Computed values

PET-MAD-S 1.6 (machine-learned potential) run on CsBaF3 in R3c (remark: without LO-TO splitting) finished: highest phonon wavenumber at q = 0 (without LO–TO splitting) = 373 cm^-1
rVV10 run on Cu2Bi2O2SSe in P4mm, +1.2% uniaxial strain along [001] (remark: without LO-TO splitting) finished: highest phonon wavenumber at q = 0 (without LO–TO splitting) = 412 cm^-1
GGA-PBEsol run on cesium magnesium hydride (Cs₂MgH₄) in I4/mmm (remark: without LO-TO splitting) finished: highest phonon wavenumber at q = 0 (without LO–TO splitting) = 1029 cm^-1
DFT-LDA run on hafnium tin oxide (HfSn₂O₆) in P-31m (remark: without LO-TO splitting) finished: highest phonon wavenumber at q = 0 (without LO–TO splitting) = 735 cm^-1
GGA-PBEsol run on Ce2NBi in P4/nmm (remark: without LO-TO splitting) finished: highest phonon wavenumber at q = 0 (without LO–TO splitting) = 406 cm^-1
GGA-PBEsol run on CaPt₃ZnAl intermetallic in P2/m (remark: without LO-TO splitting) finished: highest phonon wavenumber at q = 0 (without LO–TO splitting) = 345 cm^-1
rigid-ion Morse (force field) run on magnesium orthogermanate in Cmc2₁ (remark: without LO-TO splitting) finished: highest phonon wavenumber at q = 0 (without LO–TO splitting) = 829 cm^-1 [expt.: Mg2GeO4 (Fd-3m): highest zone-centre phonon 777 cm⁻¹ (powder, Raman)]
r²SCAN run on cadmium tin arsenide (CdSn₂As₂) in R-3m, +3% shear deformation between [11-20] and [1-100] (remark: without LO-TO splitting) finished: highest phonon wavenumber at q = 0 (without LO–TO splitting) = 184 cm^-1
r²SCAN run on FeIrCu₂ intermetallic in P4mm (remark: not the ground state; without LO-TO splitting) finished: highest phonon wavenumber at q = 0 (without LO–TO splitting) = 261 cm^-1
GGA-PBEsol run on W₃V intermetallic in P4/mmm (remark: without LO-TO splitting) finished: highest phonon wavenumber at q = 0 (without LO–TO splitting) = 294 cm^-1
r²SCAN run on chalcopyrite silver indium telluride, at a pressure of 1 GPa (remark: without LO-TO splitting) finished: highest phonon wavenumber at q = 0 (without LO–TO splitting) = 170 cm^-1 [expt.: AgInTe2 (I-42d) at ambient pressure: highest zone-centre phonon 168 cm⁻¹ (far-infrared reflectivity)]
Stillinger-Weber (force field) run on ordered ZnS₀.₅Te₀.₅ in P3m1 (remark: without LO-TO splitting) finished: highest phonon wavenumber at q = 0 (without LO–TO splitting) = 439 cm^-1
HISS run on D022 vanadium trialuminide in I4/mmm, +1% biaxial strain parallel to (110) (remark: without LO-TO splitting) finished: highest phonon wavenumber at q = 0 (without LO–TO splitting) = 415 cm^-1
r2SCAN+rVV10 run on hafnium tin selenide (HfSn₂Se₆) in C2/m (remark: without LO-TO splitting) finished: highest phonon wavenumber at q = 0 (without LO–TO splitting) = 243 cm^-1
Stillinger-Weber (force field) run on Cd₄Zn₂Se₂Te₃S in P1, -1% biaxial strain parallel to (100) (remark: without LO-TO splitting) finished: highest phonon wavenumber at q = 0 (without LO–TO splitting) = 401 cm^-1
r²SCAN run on V₃IrPt₂ intermetallic in C2/m (remark: without LO-TO splitting) finished: highest phonon wavenumber at q = 0 (without LO–TO splitting) = 258 cm^-1
r2SCAN+D3(BJ) run on TeSe3O8 in Ama2, -2% uniaxial strain along [010] (remark: without LO-TO splitting) finished: highest phonon wavenumber at q = 0 (without LO–TO splitting) = 910 cm^-1
GGA-PBEsol run on ScIn3Se6 in R3 (remark: without LO-TO splitting) finished: highest phonon wavenumber at q = 0 (without LO–TO splitting) = 229 cm^-1
PET-MAD-S 1.6+D3(BJ) (machine-learned potential) run on Fr2TlGaCl6 in Fm-3m, on the lattice of Fr2TlInCl6 (remark: without LO-TO splitting) finished: highest phonon wavenumber at q = 0 (without LO–TO splitting) = 271 cm^-1
r²SCAN run on In2AlN3 in P3m1, at 15 GPa (remark: without LO-TO splitting) finished: highest phonon wavenumber at q = 0 (without LO–TO splitting) = 836 cm^-1
r²SCAN run on YSc2InN in P4/mmm, +1.5% uniaxial strain along [110] (remark: without LO-TO splitting) finished: highest phonon wavenumber at q = 0 (without LO–TO splitting) = 475 cm^-1
r²SCAN run on SrPdCl6 in R-3 (remark: without LO-TO splitting) finished: highest phonon wavenumber at q = 0 (without LO–TO splitting) = 327 cm^-1
r²SCAN run on TiSi₂C₃ in P3m1 (remark: without LO-TO splitting) finished: highest phonon wavenumber at q = 0 (without LO–TO splitting) = 834 cm^-1
HSEsol run on FeGaPb intermetallic in F-43m (remark: not the ground state; without LO-TO splitting) finished: highest phonon wavenumber at q = 0 (without LO–TO splitting) = 195 cm^-1